DFT results

When monoclinic FeCoNi₄B₆ (Cm, no. 8) is calculated with GGA-PBE, the volume per atom is 8.0 A^3/atom.

We ran SevenNet-0+D3(BJ) (machine-learned potential) on NaCO2 (P21/c) and found that its volume per atom is 11.8 A^3/atom. In experiments on it, the volume is 11.71 Å³/atom (140 K, diffraction).

When S (P3121) is calculated with PBE+D3(BJ), the volume per atom is 23.3 A^3/atom. As measured, S (Fddd) has a volume of 25.76 Å³/atom (298 K, diffraction).

We ran GGA-PBE on cubic AlN (Fm3̄m, no. 225) and found that its volume per atom is 8.5 A^3/atom. Experimentally, AlN (P63mc) has a volume of 10.43 Å³/atom (diffraction).